DFT results

Crystal	Space group	Functional	Remark	Formation energy [eV per atom]	experimental value
ordered Sn₀.₅Si₀.₂₅Ge₀.₂₅O₂	Immm	LDA	doubtful: it includes the strain energy of another functional's geometry	-2.2	-
InAlBN₃	P3m1	MACE-MPA-0 (machine-learned potential)	-	-0.4	-
ordered In₀.₅Al₁.₅O₃	Cm	PBEsol	doubtful: it includes the strain energy of another functional's geometry	-2.6	-
HfSi₂N₄	Cc	PET-OMAD-S (machine-learned potential)	-	-1.3	-
Sn₂BiNbO₆	P4/mmm	PBE	-	-1.3	-
ordered Ba₀.₅Sr₀.₅Ge₃	Fm-3m	PET-MAD-S 1.6 (machine-learned potential)	-	0.0	-
TaNbS₅	Pm	PBEsol	doubtful: it includes the strain energy of another functional's geometry	-0.8	-
HfW₃Si₃Ge	Pm	PBE	-	-0.1	-
ordered Sn₀.₅Si₀.₅O₂	Cmmm	MACE-MPA-0+D3(BJ) (machine-learned potential)	-	-2.3	-
W₂MoS₉	Cmmm	WC	-	-0.2	-
AuCu₅Br₆	P3m1	LDA	-	-0.3	-
B2NP	P-6m2	rev-vdW-DF2	-	0.1	-
Cd₃BeS₃Se	P3m1	PBE	-	-0.6	-
rutile WO₂	-	r2SCAN	-	-2.0	WO2 (P21/c): formation enthalpy = -589.6 kJ/mol, or -2.037 eV/atom (298 K, Kubaschewski thermochemical tables)
HgRuP₂	R3m	SevenNet-0 (machine-learned potential)	-	0.0	-
Y₃Fe₆Si₂	Im-3m	PBE	-	-0.3	-